First-principles data

formula, symmetry, system, experiment, theory, remark, result
WTaSi₂ (tungsten tantalum silicide), P6̄m2, -, -, r2SCAN, -, mean density of states in a window of roughly ±0.2 eV centred on EF 0.484 states/eV per atom; Fermi-surface average of vF 4.877 10⁵ m/s
CdSnSbBi, R3m, -0.75% biaxial strain in the (0001) plane, -, PBEsol, -, lattice parameter a 4.657 angstrom; c-axis length 22.58 angstrom; D_calc 6.600 g/cm^3; ⟨dNN⟩ 2.806 angstrom; shortest Cd–neighbor distance in the first coordination shell 2.727 angstrom; longest Cd–neighbour distance in the first coordination sphere 3.007 angstrom
Ti₃TaNb₄Ru₈ intermetallic, P4mm, -, -, PBE, -, atomic volume 15.4 A^3/atom
β-indium monoselenide, -, -, -, SevenNet-0+D3(BJ) (machine-learned potential), -, atomic volume 29.8 A^3/atom
Hf2N2O, C2/c, -1% biaxial strain in the (001) plane, -, SevenNet-0 (machine-learned potential), -, total energy per atom referenced to zero strain 2.795 meV per atom; mean in-plane normal stress in the tension-positive convention -3.542 GPa
ferruccite (sodium fluoroborate), -, under biaxial strain of -1% in the (001) plane, -, HSE06@PBE, -, computed minimum direct band gap 10.40 eV
Fe3Co2Pt, P4/mmm, -2.25% biaxial strain in the (001) plane, -, PBE, -, mean density of states in a window of roughly ±0.4 eV centred on EF 1.054 states/eV per atom; near-EF spin polarization -42.09 %; largest atomic spin magnetic moment 2.709 μB
Ga₂SeS, P6̄m2, -, -, HSE06@PBE, -, computed band gap 1.83 eV
Mg₃ZnO₄ (magnesium zinc oxide), Pm3̄m, -, -, PBEsol, -, computed minimum direct band gap 3.357 eV
Al6PAs5, P3m1, on the lattice of Ga6PAs5, -, LDA, -, ⟨dNN⟩ 2.404 angstrom; average Al-site bond length (4 nearest neighbors) 2.413 angstrom
VNb₂GeSi₅, I4mm, at 6 GPa, -, PBE, -, lattice parameter a 3.219 angstrom; c-axis length 24.33 angstrom; D_calc 5.927 g/cm^3; ⟨dNN⟩ 2.612 angstrom; shortest Si–neighbor distance in the first coordination shell 2.559 angstrom; longest Si–neighbour distance in the first coordination sphere 2.812 angstrom
potassium metal, Im3̄m, -, "C44 1.9 GPa (bcc, 298 K), Poisson's ratio 0.35 (bcc, 298 K, annealed)", PBE, -, single-crystal elastic constant C44 2.57 GPa; VRH Poisson's ratio 0.356
NaBiSe₂ (sodium bismuth selenide), R3̄m, -, -, PBE, -, atomic volume 27.6 A^3/atom
monoclinic RbTaO3, C2/m, -, -, PBEsol, doubtful, hole effective mass mh* harmonically averaged over directions 5.359 m0
Zr₂TiSiO₈, Cmm2, -, -, PBE, -, enthalpy of formation -3.03 eV atom⁻¹
MgHf intermetallic, R3̄m, -, -, r2SCAN, -, mean density of states in a window of roughly ±0.2 eV centred on EF 0.580 states/eV per atom; Fermi-surface average of vF 3.967 10⁵ m/s
4H-ZnS, P63mc, -, "ZnS (F-43m): formation enthalpy -206 kJ/mol (298 K, thermochemical tables)", r²SCAN+rVV10, doubtful: it includes the strain energy of another functional's geometry, enthalpy of formation -1.01 eV atom⁻¹
BaAl₂ZrO₆ (barium aluminum zirconium oxide), R32, -, -, r2SCAN, -, computed minimum direct band gap 3.544 eV
W₃Mo₅N₈ (tungsten molybdenum nitride), P3̄m1, under biaxial strain of -3% in the (0001) plane, -, PET-OMAD-S (machine-learned potential), -, atomic volume 9.5 A^3/atom
orthorhombic tridymite (silicon dioxide), C222₁, +4.5% axial strain in the [010] direction, "unstrained SiO2 (P42/mnm): optical gap 8.75 eV (single crystal, 290 K, optical absorption threshold)", PBEsol, -, computed minimum direct band gap 5.489 eV
Mn₆InGaC₂ (manganese indium gallium carbide), P4/mmm, -, -, AM05, doubtful: it includes the strain energy of another functional's geometry, enthalpy of formation -0.09 eV atom⁻¹
LaYPt₄Si₄ (lanthanum yttrium platinum silicide), Cmmm, -1% axial strain in the [100] direction, -, PBEsol, -, computed band gap 0.00 eV
In₂TeSe, R3m, -, -, PBE+D3, -, lowest ω_opt(Γ) (< 0 if imaginary) 35.13 1/cm
magnesium metagermanate, R32, under biaxial strain of -0.8% in the (112̄0) plane, "unstrained MgGeO3 (C2/c): volume 10.88 Å³/atom (293 K, diffraction)", r2SCAN, -, atomic volume 9.5 A^3/atom